Computed values

Calculations on CaCrO2 (No. 123) with PBE yield a theoretical band gap of 0.00 eV.

With rSCAN, we obtain for MgCdZnO3 (No. 156) a theoretical band gap of 1.69 eV.

Calculations on YRu2RhSi2 (No. 65) (+2.25% shear strain between [100] and [001]) with LDA yield a theoretical band gap of 0.00 eV.

Calculations on CuAlI3Br (No. 8) (at 0.5 GPa) with GLLB-SC yield a theoretical band gap of 1.88 eV.

Calculations on MgGeSn4O6 (No. 99) (at 6 GPa) with rev-vdW-DF2 (remark: doubtful: the gap is so narrow that the bands may be crossed or inverted) yield a theoretical band gap of 0.13 eV.

Calculations on Ag2GeS3 (No. 9) with r²SCAN+rVV10 yield a theoretical band gap of 0.67 eV. Experimentally, Ag2GeS3 (Cmc21) has a band gap of 1.98 eV (optical absorption edge).

Calculations on NaBe2BO3F2 (No. 155) with GW (G₀W₀@PBE) yield a theoretical band gap of 8.78 eV.

Calculations on Zn6WTeN8 (Pm) (+2.4% uniaxial strain along [001]) with HSE06@PBE yield a theoretical band gap of 2.45 eV.

With HSE06@PBE, we obtain for ordered GaP0.5As0.5 (No. 156) a theoretical band gap of 1.62 eV. Experimentally, GaP0.5As0.5 (alloy, F-43m) has a band gap of 2.05 eV.

With PBEsol, we obtain for 51R-SiC a theoretical band gap of 1.87 eV. Experimentally, SiC (hexagonal, P63mc) has a band gap of 3.26 eV.

Calculations on a two-dimensional structure of WTe2 (+1.6% uniaxial strain in its plane, at right angles to a shortest lattice vector) with RPBE yield a theoretical band gap of 1.15 eV.

With HSE06@PBE, we obtain for elpasolite Cs2LiLaCl6 (Fm-3m) (remark: doubtful: the result may have an error that comes from the set-up or the analysis) a theoretical band gap of 8.27 eV.

Calculations on ordered Si0.5Ge0.5 (No. 44) with HSEsol yield a theoretical band gap of 1.09 eV. In the lab, Si0.5Ge0.5 (alloy, amorphous) shows an optical gap of 1.43 eV (film, hydrogenated a-Si,Ge:H, about 50 at.% Ge, magnetron sputtered, Tauc plot).

With HSE06+D3(BJ), we obtain for GeSiN2O (Cc) (Cc order with 43% unlike pairs) a theoretical band gap of 5.35 eV.

With PBEsol, we obtain for Na3Bi2 (No. 15) (-1.2% uniaxial strain along [100]) a theoretical band gap of 0.00 eV.

With PBE, we obtain for Hf3VCN3 (No. 107) (+0.5% biaxial strain in the (001) plane) (remark: doubtful) a theoretical band gap of 0.00 eV.

Calculations on WSe3 (Pm-3m) with LDA (VWN) yield a theoretical band gap of 0.00 eV.

With PBE, we obtain for rhombohedral MoS2 (+1.6% uniaxial strain along [11-20]) a theoretical band gap of 0.74 eV.

Calculations on Ga4B2N3As3 (No. 8) with r2SCAN yield a theoretical band gap of 0.00 eV.

Calculations on Ca2SnO4 (Pbam) (-1% uniaxial strain along [001]) with HSE06@PBE yield a theoretical band gap of 4.36 eV. Experimentally, unstrained Ca2SnO4 (Pbam) has a band gap of 5.05 eV.

With vdW-DF-cx, we obtain for AlBN2 (No. 38) (at 2 GPa) a theoretical band gap of 2.01 eV.

With HSE06, we obtain for MnGeS2 (No. 12) a theoretical band gap of 1.33 eV.

With r2SCAN, we obtain for ordered In0.6Ga0.4As (No. 160) (+1.6% biaxial strain in the (11-20) plane, other dimensions held) a theoretical band gap of 0.00 eV.

With HSE06@PBE, we obtain for InGaP2 (P3m1) (-1.5% biaxial strain in the (10-10) plane) a theoretical band gap of 1.31 eV. Experiment gives InGaP2 (phase not stated) a band gap of 1.83 eV (p-type).

Calculations on rutile HfO2 (P42/mnm) with HSE06@PBE yield a theoretical band gap of 5.91 eV. Experimentally, HfO2 (phase not stated) has a band gap of 5.9 eV.

With PBE+D3, we obtain for rock-salt AgCl (Fm-3m) a theoretical band gap of 0.92 eV. Measurements on AgCl (Fm-3m) find a band gap of 3.25 eV (NaCl structure, indirect, at low temperature).

Calculations on ordered GaTe0.25Se0.5S0.25 (No. 156) (P3m1 order with 12% unlike pairs) with LDA yield a theoretical band gap of 0.26 eV.

Calculations on ordered Ge0.375Si0.625 (No. 156) (-0.5% biaxial strain in the (0001) plane) with GW (G₀W₀@PBE) yield a theoretical band gap of 0.82 eV.

Calculations on ordered CdS0.5Se0.5 (No. 156) (+1.5% biaxial strain in the (0001) plane) with PBE yield a theoretical band gap of 0.80 eV.

Calculations on Ni8CN (No. 123) (spins ferromagnetic) with LDA yield a theoretical band gap of 0.00 eV.

Calculations on KCuO2 (No. 63) with LDA yield a theoretical band gap of 0.71 eV.

With PBEsol, we obtain for ordered Sc0.6Ga0.2Al0.2N (No. 107) (+1.5% biaxial strain in the (001) plane) a theoretical band gap of 0.26 eV.